First-principles data

1. trigonal AgC2N3 (P3121), +2% uniaxial strain along [1-100]: DFT-r2SCAN (remark: without LO-TO splitting) highest Γ-point phonon frequency 2389 cm-1
2. InGa2Al (Pmmm, orthorhombic): DFT-PBEsol (remark: without LO-TO splitting) highest Γ-point phonon frequency 240 cm-1
3. Pb2BiInS5 (Cmc21), on the lattice of Ba2BiInS5: PET-MAD-S 1.6 (machine-learned potential) (remark: without LO-TO splitting) highest Γ-point phonon frequency 332 cm-1
4. Pt2Co3 (R-3m, rhombohedral), on the lattice of Pt2Cu3: MACE-MPA-0 (machine-learned potential) (remark: without LO-TO splitting) highest Γ-point phonon frequency 232 cm-1
5. NaK2I3 (P-3m1, trigonal): DFT-PBEsol (remark: without LO-TO splitting) highest Γ-point phonon frequency 149 cm-1
6. Rb2WOCl5 (I4mm, tetragonal), -0.75% uniaxial strain along [001]: DFT-r2SCAN (remark: without LO-TO splitting) highest Γ-point phonon frequency 970 cm-1
7. Bi2OTe2 (C2/m, monoclinic): HSE06+D3(BJ) (remark: without LO-TO splitting) highest Γ-point phonon frequency 526 cm-1
8. GaB2P3 (Imm2, orthorhombic): DFT-PBEsol (remark: without LO-TO splitting) highest Γ-point phonon frequency 740 cm-1
9. Ga3AlP4 (Amm2): DFT-PBEsol (remark: without LO-TO splitting) highest Γ-point phonon frequency 437 cm-1
10. Cr2Mn (Cmcm, orthorhombic), +0.8% biaxial strain in the (010) plane: MEAM (force field) (remark: without LO-TO splitting) highest Γ-point phonon frequency 247 cm-1
11. NaLi2Zr3Rh3Sn3 (Imm2, orthorhombic), at 9 GPa: PET-MAD-S 1.6+D3(BJ) (machine-learned potential) (remark: without LO-TO splitting) highest Γ-point phonon frequency 404 cm-1
12. Cd3ZnTe4 (R3m): MACE-MPA-0 (machine-learned potential) (remark: without LO-TO splitting) highest Γ-point phonon frequency 168 cm-1
13. Cs5AuO2Te (P4/mmm, tetragonal): optB88-vdW (remark: without LO-TO splitting) highest Γ-point phonon frequency 540 cm-1
14. InAl3P2Sb2 (R3m, rhombohedral), +1% biaxial strain in the (0001) plane: DFT-PBEsol (remark: without LO-TO splitting) highest Γ-point phonon frequency 421 cm-1
15. Hf3N (P6322, hexagonal): PET-OMat-S (machine-learned potential) (remark: without LO-TO splitting) highest Γ-point phonon frequency 525 cm-1
16. ZnV2O6 (Amm2, orthorhombic): r2SCAN+D3(BJ) (remark: without LO-TO splitting) highest Γ-point phonon frequency 1080 cm-1 [measured: ZnV2O6 (C2/m): highest zone-centre phonon 914 cm⁻¹ (powder, Raman)]
17. SnZnO2 (I41/amd, tetragonal): DFT-PBEsol (remark: without LO-TO splitting) highest Γ-point phonon frequency 415 cm-1
18. Co2RhNi3Cd6 (Immm, orthorhombic): DFT-r2SCAN (remark: without LO-TO splitting) highest Γ-point phonon frequency 210 cm-1
19. InGaAl2P4 (P-4m2, tetragonal): DFT-r2SCAN (remark: without LO-TO splitting) highest Γ-point phonon frequency 462 cm-1
20. FeNi2Te4 (C2/m, monoclinic): CHGNet 0.3.0 (machine-learned potential) (remark: without LO-TO splitting) highest Γ-point phonon frequency 199 cm-1
21. NiCuSb2 (P-3m1): HISS (remark: without LO-TO splitting) highest Γ-point phonon frequency 227 cm-1
22. half-Heusler TiIrAs, at 2 GPa: DFT-PBEsol (remark: without LO-TO splitting) highest Γ-point phonon frequency 260 cm-1
23. InGeSb2 (R-3m, rhombohedral): AM05 (remark: without LO-TO splitting) highest Γ-point phonon frequency 136 cm-1
24. ScNiCuZn (F-43m, cubic): PET-OMat-S (machine-learned potential) (remark: without LO-TO splitting) highest Γ-point phonon frequency 256 cm-1